{"compound": "LuNiZn4", "space_group": "F-43m", "system": "on the lattice of LuRuZn4", "method": "PBEsol+DMFT", "largest lasting moment of a d shell in the paramagnet [μB]": 0.100, "largest instantaneous moment of a d shell [μB]": 0.964, "mass enhancement of the quasiparticles": 1.154}
{"compound": "La2Rh4FeBi3", "space_group": "P-4m2", "method": "AM05", "remark": "not the ground state", "net moment [μB per atom]": 0.30}
{"compound": "Ba3CdO4", "space_group": "Cmmm", "method": "DFT-PBEsol", "remark": "doubtful", "hole mass (harmonic mean over directions) [m_e]": 0.851}
{"compound": "Rb2KNF6", "space_group": "Fm-3m", "method": "DFT (LDA)", "mean electron mass [electron masses]": 1.68}
{"compound": "TaCu2Al", "space_group": "P4/mmm", "method": "hybrid DFT (HSE06)", "computed band gap [eV]": 0.00}
{"compound": "CdCr2VO6", "space_group": "R3", "system": "+1% uniaxial strain along [11-20]", "method": "MACE-MPA-0 (machine-learned potential)", "volume [Å³ per atom]": 11.1}
{"compound": "TlRbLi2Te2", "space_group": "P4mm", "system": "on the lattice of CsRbLi2Te2", "method": "DFT (r2SCAN)", "shear modulus (Hill average) [GPa]": 4.84, "Young's modulus (Hill average) [GPa]": 12.50, "elastic constant C11 [GPa]": 28.23, "elastic constant C12 [GPa]": 0.65, "elastic constant C13 [GPa]": 5.23}
{"compound": "YTaO4", "space_group": "P2_1", "method": "DFT (r2SCAN)", "density [g/cm³]": 7.770, "mean distance to the nearest neighbour [Å]": 2.039, "lattice constant a [Å]": 5.157, "lattice constant b [Å]": 5.193, "lattice constant c [Å]": 5.373, "β of the conventional cell [°]": 97.41, "measured": "YTaO4 (phase not stated): density 7.5 g/cm³ (Nb-activated phosphor)"}
{"compound": "fcc Au", "system": "+2.4% uniaxial strain along [110]", "method": "DFT (r2SCAN)", "remark": "doubtful: the k-mesh, or the interpolation on it, may be too coarse", "energy relative to the unstrained cell [meV/atom]": -1.708, "uniaxial stress, positive in tension [GPa]": -0.380}
{"compound": "InS", "space_group": "I4/mmm", "system": "at 1.5 GPa", "method": "MACE-MPA-0 (machine-learned potential)", "volume [Å³ per atom]": 22.6, "measured": "InS (Pnnm) at ambient pressure: volume 23.29 Å³/atom (diffraction)"}
{"compound": "CO2", "space_group": "Cmce", "method": "SOGGA11", "mean electron mass [electron masses]": 1.90}
{"compound": "C10H12P2O4", "space_group": "P-1", "system": "at 2 GPa", "method": "rVV10", "mean electron mass [electron masses]": 1.45}
{"compound": "Mg2SiS4", "space_group": "P-3m1", "system": "+1% uniaxial strain along [11-20]", "method": "DFT-PBEsol", "mean electron mass [electron masses]": 0.32}
{"compound": "Pb4S3Se", "space_group": "Amm2", "method": "r2SCAN+rVV10", "energy of formation [eV per atom]": -0.68}
{"compound": "CH6N3O4Re", "space_group": "P-1", "system": "at 6 GPa", "method": "r2SCAN+D3(BJ)", "lattice constant a [Å]": 4.480, "lattice constant b [Å]": 7.291, "lattice constant c [Å]": 8.197, "density [g/cm³]": 4.113, "mean distance to the nearest neighbour [Å]": 1.272, "shortest distance from O to its first shell of neighbours [Å]": 1.732, "measured": "CH6N3O4Re (P-1): a = 4.966, b = 7.719, c = 8.442 Å (single crystal, 100 K, single-crystal diffraction, on the paper's own axes)"}
{"compound": "Na2MnSnO4", "space_group": "P2/m", "system": "spins alternating (001) planes", "method": "DFT (r2SCAN)", "lattice constant a [Å]": 5.536, "lattice constant b [Å]": 3.175, "lattice constant c [Å]": 5.689, "density [g/cm³]": 4.981, "mean distance to the nearest neighbour [Å]": 2.175}
{"compound": "AlTeS", "space_group": "P21/c", "method": "DFT (LDA)", "remark": "doubtful: it includes the strain energy of another functional's geometry", "energy of formation [eV per atom]": -0.81}
{"compound": "C18H12N4", "space_group": "P-1", "system": "at 0.5 GPa", "method": "HSE06+D3(BJ)", "computed band gap [eV]": 2.12}
{"compound": "GaAl2As3", "space_group": "P3m1", "method": "DFT (r2SCAN)", "energy of formation [eV per atom]": -0.56}
{"compound": "C10H16O5", "space_group": "P1", "system": "at 2 GPa", "method": "rVV10", "longest distance from H to its first shell of neighbours [Å]": 1.104, "change in volume [%]": -9.576}
{"compound": "Pb5SSe4", "space_group": "Immm", "method": "SevenNet-0 (machine-learned potential)", "energy of formation [eV per atom]": -0.57}
{"compound": "Cd5SnS5Se", "space_group": "Cm", "method": "HSE06@PBE", "computed smallest direct gap [eV]": 2.459}
{"compound": "V2Pt6B", "space_group": "Fm-3m", "method": "DFT-PBEsol", "net moment [μB per atom]": 0.55}
{"compound": "C14H8N2", "space_group": "P2_1", "system": "at 1.5 GPa", "method": "r2SCAN+D3(BJ)", "remark": "doubtful: two programs disagree under rVV10", "hole mass (harmonic mean over directions) [m_e]": 2.138}